First-principles data

## PbBi2HfO6 (R3)
DD-RSH-CAM results
computed direct gap E$_{g}$,dir: 4.015 eV
50th-percentile optical transition energy: 7.537 eV

## WS$_{2}$ (P$\bar{6}$m2, no. 187), pressure: 3 GPa
HSEsol results
computed direct gap E$_{g}$,dir: 2.495 eV
directionally averaged hole effective mass (harmonic mean): 0.730 m0
experiment: WS2 (phase not stated) at ambient pressure: smallest direct gap 1.93 eV (single crystal, 5 K, exciton transition at K point, optical absorption); WS2 (single layer, P63/mmc): hole mass 0.4 m_e (monolayer, film, 110 K, ARPES)